Calculated properties

- ZrWCr (Imma): r2SCAN net magnetic moment 0.00 μB per atom
- α-ZnP2 (P4_32_12, tetragonal): r2SCAN elastic constant (C11) 126 GPa, elastic constant (C12) 56.1 GPa, elastic constant (C13) 49.0 GPa, elastic constant (C33) 134 GPa, elastic constant (C44) 49.1 GPa, elastic constant (C66) 67.0 GPa [experimental value: C11 = 102.1 GPa (by ultrasound, on a single crystal), C12 = 30.76 GPa (single crystal, ultrasonic velocities), C33 = 115.7 GPa (single crystal, ultrasonic velocities), C44 = 42.85 GPa (single crystal, ultrasonic velocities), C66 = 52.08 GPa (single crystal, ultrasonic velocities)]
- Au4SiBi (Cmcm, orthorhombic): r2SCAN formation energy 0.06 eV per atom
- Ce4PaS10 (I4/m, tetragonal): r2SCAN net magnetic moment 0.07 μB per atom